* AlB2N3 (I-4m2), +0.5% (001) biaxial strain: SOGGA volume 7.3 Å³ per atom
* LaCu2SnGe (I4mm): AM05 volume 19.3 Å³ per atom
* Pb4SnTe5 (Immm): r2SCAN volume 34.4 Å³ per atom
* Pb2SnGeP4 (I-4): HSE06 volume 25.6 Å³ per atom
* Nb2Te (niobium telluride) (P4/nmm): r2SCAN+rVV10+SOC volume 21.6 Å³ per atom
* AlBN2 (Pmc21), +0.5% biaxial strain in the (001) plane: PBEsol volume 8.1 Å³ per atom
* CrVO4-type indium(III) phosphate: PET-OMAD-S (machine-learned potential) volume 12.2 Å³ per atom; vs lab value: volume 11.75 Å³/atom (diffraction)
* Ta2VSi2Ge (Cmmm): PBEsol volume 14.9 Å³ per atom